Computed values

Formula, Space group, System, Theory, Remark, Result, measured
BaFe2HfO6, R3, -1% biaxial strain in the (10-10) plane, GGA-PBE, -, "hole mass (harmonic mean over directions) 2.713 m_e; largest spin moment on one atom 3.726 μB; energy relative to the unstrained cell 1.759 meV/atom; mean in-plane stress, positive in tension -2.049 GPa", -
Al₃AsSb₂, P3m1, -3% biaxial strain in the (10-10) plane, revTPSS, -, mean electron effective mass 0.14 electron masses, -
LaCu2AlO4, C2/m, at 10 GPa, GGA-PBEsol, -, volume 12.7 Å³ per atom, -
AlInScN₃, Imm2, -, revPBE, -, theoretical band gap 2.02 eV, -
ScInSi₂O₇, C2, -, GGA-PBE, -, hole mass (harmonic mean over directions) 2.436 m_e, -
NbTaLi₂O₆, R3, +2.25% biaxial strain in the (10-10) plane, RPBE, -, theoretical band gap 3.95 eV, -
rock-salt AgCl, -, at 4 GPa, GW (G0W0 from PBE), -, theoretical band gap 2.13 eV, AgCl (Fm-3m) at ambient pressure: band gap = 3.2 eV (indirect)
MnScO₃, P6₃cm, -, PBE+U, -, net magnetic moment 0.00 μB per atom, -
ordered Cd₀.₅Zn₀.₅Te, P3m1, at 1.5 GPa, GGA-PBEsol, -, theoretical smallest direct gap 0.801 eV, -
SrPbTi2O6, P4/mmm, +1% biaxial strain in the (001) plane, MACE-MPA-0 (machine-learned potential), -, "energy relative to the unstrained cell 2.427 meV/atom; mean in-plane stress, positive in tension 3.076 GPa", -
TiAl3, I4/mmm, on the lattice of VAl3, GGA-PBEsol, -, mean distance to the nearest neighbour 2.644 Å; mean distance from the Ti site to its 12 nearest neighbours 2.737 Å, -
ordered Sn₀.₅Ge₀.₅O₂, Cmmm, "+3% uniaxial strain along [001], other dimensions held", GGA-PBE, doubtful: the gap is so narrow that the bands may be crossed or inverted, theoretical band gap 0.12 eV, -
BiCuTi, P6₃/mmc, -, GGA-PBE, -, volume 18.7 Å³ per atom, -
tetragonal perovskite SnSrO₃, -, +3% biaxial strain in the (100) plane, GGA-PBEsol, -, volume 13.7 Å³ per atom, unstrained SnSrO3 (Pnma): volume = 13.13 Å³/atom (diffraction)
MoVTiSi₆, P2, -, PET-MAD-S 1.6 (machine-learned potential), -, bulk modulus 170 GPa, -
Hf₂PbBaO₆, P4/mmm, +6.75% shear strain between [110] and [001], HSE06@PBE, -, theoretical band gap 4.70 eV, -
LiBiO2, P4mm, +3% biaxial strain in the (100) plane, r²SCAN+D4, doubtful: the cell's symmetry or starting geometry may have kept it from a lower structure, "energy relative to the unstrained cell 0.408 meV/atom; mean in-plane stress, positive in tension 0.293 GPa", -
MoWTaP₃, P-6m2, P-6m2 order with 14% unlike pairs, RPBE, doubtful: it includes the strain energy of another functional's geometry, formation energy -0.60 eV per atom, -
ordered LiCl₀.₈Br₀.₂, I4/mmm, at 4 GPa, HSE03, -, theoretical smallest direct gap 7.230 eV, -
ordered InSe₀.₅S₀.₅, P3m1, at 6 GPa, PBE+D3(BJ), without LO-TO splitting, highest zone-center phonon frequency 309 cm⁻¹, -
gamma-CuTi, P4/nmm, at 20 GPa, GGA-PBEsol, -, change in volume -10.35 %, -
TiWAl, Fmm2, "-2.4% uniaxial strain along [010], other dimensions held", GGA-PBEsol, -, mean distance to the nearest neighbour 2.649 Å; shortest distance from Ti to its first shell of neighbours 2.655 Å; longest distance from Ti to its first shell of neighbours 3.259 Å, -
PbCsClBr₂, P4/mmm, -, GGA-PBE, without LO-TO splitting, highest zone-center phonon frequency 104 cm⁻¹, -
Nb₂O₅, Cmmm, -, GGA-PBEsol, -, volume 13.7 Å³ per atom, Nb2O5 (C2/c): volume = 11.91 Å³/atom (diffraction)